According to r²SCAN+U, triclinic As1 Li1 Np1 O6 (P-1, no. 2) has an abs(C_Q) for As of 10.2 MHz and a maximum arsenic nuclear quadrupole resonance (NQR) frequency of 5.10 MHz.

At the r2SCAN level, orthorhombic Mg1 O4 S1 (Pmn2_1, no. 31) shows an abs(C_Q) for S of 4.40 MHz and a maximum sulfur nuclear quadrupole resonance (NQR) frequency of 2.20 MHz. Experimentally, Mg1 O4 S1 (Cmcm) has a quadrupole coupling of 2.14 MHz (for S, for ³³S, by solid-state NMR).

According to r²SCAN+U, cubic O7 Sc2 V2 (Fd-3m, no. 227) has an abs(C_Q) for V of 5.82 MHz and a maximum vanadium nuclear quadrupole resonance (NQR) frequency of 1.25 MHz.

According to r2SCAN, orthorhombic La1 Li2 N4 Tc1 (Pmn2_1, no. 31) has an abs(C_Q) for La of 57.2 MHz, a maximum lanthanum nuclear quadrupole resonance (NQR) frequency of 12.1 MHz, an electric field gradient V_zz at Tc of 4.65 ×10²¹ V/m², a Tc quadrupolar asymmetry parameter η_Q of 0.04, an abs(C_Q) for Tc of 14.5 MHz and a maximum technetium nuclear quadrupole resonance (NQR) frequency of 2.42 MHz.